First-principles data

[MACE-MPA-0 (machine-learned potential)] wurtzite SiGe (space group P6₃mc) (remark: without LO-TO splitting): highest optical phonon frequency at Γ = 320 cm^-1 [experiment: Si0.5Ge0.5 (diamond-type random alloy, Fd-3m): highest zone-centre phonon 490 cm⁻¹ (film, 300 K, Raman scattering)]
[rev-vdW-DF2] NiZnN2Cl2 (space group Amm2), at 2 GPa: average volume per atom = 14.6 Å3/atom